DFT results

rutile chromium(IV) oxide (#136) (ε_biax = -1.6% in the (110) plane) was studied in DFT-PBEsol, where its a equals 4.380 angstrom, its cell parameter along the c axis equals 2.848 angstrom, its ρ equals 5.105 g cm⁻³, its mean NN distance equals 1.867 angstrom, its minimum first-shell coordination distance d_min of Cr equals 1.852 angstrom and its largest Cr–ligand distance in the first coordination shell equals 1.893 angstrom. In experiments on unstrained CrO2 (rutile, P42/mnm), the density is 4.89 g/cm³ (X-ray density). In experiments on unstrained CrO2 (tetragonal, P42/mnm), a = 4.41, c = 2.91 Å.
Within DFT-r2SCAN, intermetallic La3Pt3Bi4 (#220) is found to have an a of 10.23 angstrom, a ρ of 11.41 g cm⁻³ and a mean NN distance of 2.942 angstrom.
Within PBE+U, the scandium iron oxide ScFeO3 (#9) is found to have an a of 10.09 angstrom, a unit-cell parameter b of 5.826 angstrom, a cell parameter along the c axis of 11.66 angstrom and a cell angle beta (conventional cell) of 90.10 °.
Within DFT-PBE, Cs3TiF7 (P4/mbm) is found to have an a of 8.664 angstrom, a cell parameter along the c axis of 6.361 angstrom, a ρ of 4.031 g cm⁻³, a mean NN distance of 2.329 angstrom, a minimum first-shell coordination distance d_min of Ti of 1.890 angstrom and a largest Ti–ligand distance in the first coordination shell of 1.891 angstrom. As measured, Cs3TiF7 (P4/mbm) has a = 8.473, c = 6.313 Å (diffraction).